Calculated properties

HSE06 hybrid DFT gives SrMg2Cd9 (I41/amd) a calculated energy gap of 0.00 eV. r²SCAN+rVV10 predicts that the (201) Y₄Se₅S surface (C2/m) has a γ_surf of 0.64 J m-2. r2SCAN meta-GGA predicts that ZrRhP (Pnma) has a crystal density of 8.15 g cm⁻³, a formation energy with respect to competing phases of -187 meV/atom, a crystal binding energy relative to isolated atoms of 6.23 eV/atom and a N(EF) of 0.08 per eV per atom. r2SCAN meta-GGA gives MgZn₃O₄ (Pm3̄m) a crystal density of 6.14 g cm⁻³, a formation energy with respect to competing phases of 74 meV/atom and a crystal binding energy relative to isolated atoms of 4.08 eV/atom. r2SCAN meta-GGA predicts that La₁₆SnSi₁₁ (P4̄) has a ΔHf of -0.77 eV/atom. r2SCAN meta-GGA predicts that HgNb₂O₆ (Pbcn) has a net magnetic moment μ of 0.00 Bohr magnetons per atom. r2SCAN meta-GGA predicts that CuInSnSe4 (I-4) has a B0 of 33 GPa. r2SCAN meta-GGA predicts that the (210) surface of Hf2NbGe2 (P4/mbm) has a γ_surf of 2.27 J m-2. r2SCAN meta-GGA gives ZnTiF6 (R-3) a ΔHf of -3.30 eV/atom. r²SCAN, against HSE06's band edges gives Mn substituting for Ta (Mn_Ta) in Ca₂AgTaO₆ (P2₁/m) an EC − ED of 0.95 eV, an acceptor ionization energy of 1.25 eV and a depth of the defect's deepest level from the nearer band edge of 0.73 eV. r2SCAN meta-GGA gives MnNi₃Ga (Cmmm) a ΔHf of -0.31 eV/atom. r2SCAN meta-GGA predicts that Eu₂RuH₆ (Fm3̄m) has a volume of 11.5 Å³/atom. HSE06+D3 gives BiTeI (P3m1) a ΔHf of -0.37 eV/atom. Experiment gives it a formation enthalpy of -82.58 kJ/mol (298 K, EMF data of Aliev and Babanly 2008). HSE06 hybrid DFT predicts that BaCaTi₂O₆ (Amm2) has a calculated energy gap of 3.73 eV. r2SCAN meta-GGA gives ScNi₄P₂ (P4₂/mnm) a rigidity modulus of 81 GPa and a tensile modulus of 213 GPa. r2SCAN meta-GGA gives MoSi35C36 (P3m1) a B0 of 225 GPa. r²SCAN+rVV10 gives α-CdSO₄ a net magnetic moment μ of 0.00 Bohr magnetons per atom. r2SCAN meta-GGA predicts that the (111) Pt₅CdSi surface (P4/mmm) has a γ_surf of 1.62 J m-2. HSE06 hybrid DFT predicts that CoCd₃Zn₄Sn₈Sb₁₆ (I4̄) has a calculated energy gap of 0.60 eV. r2SCAN meta-GGA predicts that Fe₅GaAl₂ (I4/mmm) has a max. atomic moment of 2.67 Bohr magnetons, a Js of 0.00 T, a spin polarization ratio at the Fermi energy (absolute value) of 0.00 % and an energy of the lowest non-ferromagnetic order relative to the ferromagnetic state of -29 meV per magnetic atom. optB86b-vdW gives YAl₁₆Sb₁₅O₄₈ (R3) a volume of 13.9 Å³/atom. HSE06 with spin-orbit coupling where it matters, at 300 K gives Ba2SrIn2O6 (I4/mmm) a density of states effective mass for electrons mde with the HSE06 hybrid functional of 0.38 m_0. HSE06 hybrid DFT gives KSrBiHfO₆ (F4̄3m) a net magnetic moment μ of 0.00 Bohr magnetons per atom. r²SCAN+D4 predicts that Ag₄Ta₇(AsF₆)F₄₂ (P1) (remark: the magnetic order is undecided) has a max. atomic moment of 0.62 Bohr magnetons and a Js of 0.05 T.